Computed values

NbIrSi (Pnma), (001) surface, 3.6 Å film by revPBE -> DOS near E_F (about ±0.2 eV) 1.056 states/eV per atom
HfTiGe2Si2 (F222, orthorhombic) by DFT (r2SCAN) -> volume 15.9 Å³ per atom
Ba2PtAuAs2 (P-6m2, hexagonal), (11-20)-oriented surface, film thickness 6.6 Å by DFT (PBEsol) -> ⟨d_NN⟩ 2.731 angstrom, extent of the slab's atomic coordinates along the surface normal 4.815 angstrom, shortest interatomic distance d_min 2.421 angstrom
Fe2CoCu (Pmmm, orthorhombic), (1 1 0)-oriented surface, film thickness 8.0 Å by RPBE -> DOS near E_F (about ±0.2 eV) 0.987 states/eV per atom, spin polarization around the Fermi energy -47.31 %, maximum local spin moment 2.616 μB
ZrNbMo2S8 (P3m1, trigonal), Sb(Mo) (site 2 of 2), 1/6 substitution by GFN1-xTB (tight binding) (remark: doubtful: it relaxed to a cell whose proportions differ from the given one's by over 8%) -> DOS near E_F (about ±0.4 eV) 0.509 states/eV per atom
ordered PbSe0.2Te0.8 (Fmmm, orthorhombic), Ag(Pb) (next to 4 Se and 2 Te), 1/15 substitution by DFT (PBE) -> energy of substitution 1.48 eV
sodium orthoantimonate (Na3SbO4) (P2/c, monoclinic) by DFT (PBEsol) -> mass density 4.293 g/cc, ⟨d_NN⟩ 2.113 angstrom, cell length a 5.809 angstrom, b 6.602 angstrom, c 5.452 angstrom, β angle of the conventional unit cell 109.5 degrees; vs observed: a = 5.795, b = 6.595, c = 5.418 Å (diffraction, on the paper's own axes)
β-NbNO by DFT (LDA) -> calculated max. energy gap near E_F 1.555 eV, calculated electronic gap between occupied and empty levels 1.555 eV; vs observed: NbNO (P21/c): optical gap = 2.1 eV (at an unstated temperature, on a film)